GGA-PBEsol run on Sb4N3F3 [C2/m] finished: lattice constant a = 12.66 Å, lattice constant b = 3.494 Å, lattice constant c = 9.352 Å, density = 6.346 g/cm³, mean distance to the nearest neighbour = 2.186 Å, β of the conventional cell = 132.1 °
GGA-PBEsol run on ZnO finished: lattice constant a = 3.238 Å, lattice constant c = 5.226 Å, density = 5.698 g/cm³, mean distance to the nearest neighbour = 1.973 Å; vs expt.: a = 3.24, c = 5.18 Å (wurtzite), density = 5.66 g/cm³ (hexagonal)
r2SCAN meta-GGA run on Ge7Se6Te [C2/m], at 1.5 GPa finished: lattice constant a = 17.35 Å, lattice constant b = 3.982 Å, lattice constant c = 9.726 Å, density = 5.915 g/cm³, mean distance to the nearest neighbour = 2.768 Å, change in volume = -2.533 %
PBE+U run on Bi6Fe2Ti3O18 [Cm] finished: lattice constant a = 5.734 Å, lattice constant b = 5.569 Å, lattice constant c = 24.87 Å, β of the conventional cell = 95.50 °
PBE+D3(BJ) run on ZrCl4 [P2/c], uniaxial [100] strain of +1.2% finished: lattice constant a = 6.401 Å, lattice constant b = 7.379 Å, lattice constant c = 6.218 Å, density = 2.794 g/cm³, mean distance to the nearest neighbour = 2.396 Å, shortest distance from Zr to its first shell of neighbours = 2.326 Å; vs expt.: ZrCl4 (P2/c): a = 6.361, b = 7.407, c = 6.256 Å (X-ray diffraction, on the paper's own axes); unstrained ZrCl4 (monoclinic, P2/c): density = 2.803 g/cm³ (288 K)
GGA-PBE run on HfMoCo2Si2 [Pmc2_1], -0.75% equibiaxial strain in (001) finished: lattice constant a = 3.660 Å, lattice constant b = 6.995 Å, lattice constant c = 6.255 Å, density = 9.300 g/cm³, mean distance to the nearest neighbour = 2.389 Å, shortest distance from Si to its first shell of neighbours = 2.236 Å
r2SCAN meta-GGA run on Cs2LiInCl6 [R-3m], +0.8% equibiaxial strain in (0001) finished: lattice constant a = 7.395 Å, lattice constant c = 36.13 Å, density = 3.495 g/cm³, mean distance to the nearest neighbour = 2.770 Å, shortest distance from In to its first shell of neighbours = 2.526 Å, longest distance from In to its first shell of neighbours = 2.536 Å; vs expt.: unstrained Cs2LiInCl6 (R-3m): a = 7.318, c = 36.24 Å (diffraction)
GGA-PBEsol run on YSc3Ni4Sb4 [P-43m], at 12 GPa finished: lattice constant a = 5.919 Å, density = 7.573 g/cm³, mean distance to the nearest neighbour = 2.548 Å, mean distance from the Sc site to its 4 nearest neighbours = 2.548 Å
GGA-PBEsol run on PtPd3Ge2Si2 [Pm] finished: lattice constant a = 5.620 Å, lattice constant b = 3.561 Å, lattice constant c = 6.110 Å, density = 9.721 g/cm³, mean distance to the nearest neighbour = 2.450 Å, β of the conventional cell = 90.23 °
GGA-PBE run on Ba2TiPbO6 [P4/mmm], at 7.5 GPa finished: lattice constant a = 4.122 Å, lattice constant c = 8.190 Å, density = 7.466 g/cm³, mean distance to the nearest neighbour = 2.167 Å, shortest distance from Ti to its first shell of neighbours = 1.903 Å, longest distance from Ti to its first shell of neighbours = 2.061 Å
PBE+U run on Li3Cr2FeO6 [C2/m] finished: lattice constant a = 12.92 Å, lattice constant b = 2.970 Å, lattice constant c = 5.948 Å, β of the conventional cell = 103.8 °
PBE+D3(BJ) run on CuZnCl4 [P-4m2], -2.25% equibiaxial strain in (001) finished: lattice constant a = 3.558 Å, lattice constant c = 10.89 Å, density = 3.261 g/cm³, mean distance to the nearest neighbour = 2.259 Å, shortest distance from Cu to its first shell of neighbours = 2.241 Å, longest distance from Cu to its first shell of neighbours = 2.241 Å
r2SCAN meta-GGA run on Ta5W2C7 [R-3m], +1.5% equibiaxial strain in (0001) finished: lattice constant a = 3.184 Å, lattice constant c = 53.10 Å, density = 14.50 g/cm³, mean distance to the nearest neighbour = 2.219 Å, shortest distance from W to its first shell of neighbours = 2.176 Å, longest distance from W to its first shell of neighbours = 2.240 Å
GGA-PBEsol run on Cu2CoPtAl4 [Cmmm], +2% equibiaxial strain in (100) finished: lattice constant a = 5.735 Å, lattice constant b = 12.02 Å, lattice constant c = 3.024 Å, density = 7.793 g/cm³, mean distance to the nearest neighbour = 2.536 Å, shortest distance from Pt to its first shell of neighbours = 2.602 Å
PBE+U run on Mn4Au3AgO12 [Im-3] finished: lattice constant a = 7.645 Å
GGA-PBE run on Ag2Cu3Cl4Br [R3m] finished: lattice constant a = 3.941 Å, lattice constant c = 51.52 Å, density = 4.515 g/cm³, mean distance to the nearest neighbour = 2.416 Å
GGA-PBE run on Sb2AsPO10 [C2], +1.5% uniaxial strain along [001] finished: lattice constant a = 6.902 Å, lattice constant b = 8.436 Å, lattice constant c = 7.296 Å, density = 4.425 g/cm³, mean distance to the nearest neighbour = 1.728 Å, shortest distance from As to its first shell of neighbours = 1.708 Å
GGA-PBE run on rutile SnO2 [P42/mnm] finished: lattice constant a = 4.828 Å, lattice constant c = 3.238 Å, density = 6.632 g/cm³, mean distance to the nearest neighbour = 2.089 Å; vs expt.: a = 4.737, c = 3.185 Å (tetragonal), density = 6.85 g/cm³ (rutile)
r2SCAN+D3(BJ) run on Al4B4N7As [Pmm2] finished: lattice constant a = 2.889 Å, lattice constant b = 13.40 Å, lattice constant c = 5.151 Å, density = 2.699 g/cm³, mean distance to the nearest neighbour = 1.606 Å
GGA-PBEsol run on cubic KMnF3 finished: lattice constant a = 4.160 Å, density = 3.483 g/cm³, mean distance to the nearest neighbour = 2.253 Å; vs expt.: a = 4.186 Å, density = 3.409 g/cm³ (perovskite, single crystal, 298 K, X-ray density)
GGA-PBEsol run on ordered LiTa0.5Nb0.5O3 [R3] finished: lattice constant a = 5.130 Å, lattice constant c = 13.78 Å, density = 6.088 g/cm³, mean distance to the nearest neighbour = 1.926 Å
GGA-PBE run on VTe2, 2D form (remark: doubtful) finished: lattice constant a = 3.596 Å
GGA-PBE run on delta-H3AlO3, +2% equibiaxial strain in (001) finished: lattice constant a = 5.219 Å, lattice constant b = 5.259 Å, lattice constant c = 7.264 Å, density = 2.599 g/cm³, mean distance to the nearest neighbour = 1.125 Å, shortest distance from H to its first shell of neighbours = 0.985 Å; vs expt.: H3AlO3 (P212121): a = 5.063 Å (neutron diffraction, on the paper's own axes); unstrained H3AlO3 (gibbsite, P21/c): density = 2.4 g/cm³ (specific gravity)
GGA-PBE run on TaTi2VSi4 [Pmmm] finished: lattice constant a = 3.526 Å, lattice constant b = 4.428 Å, lattice constant c = 7.472 Å, density = 6.263 g/cm³, mean distance to the nearest neighbour = 2.549 Å, shortest distance from Si to its first shell of neighbours = 2.524 Å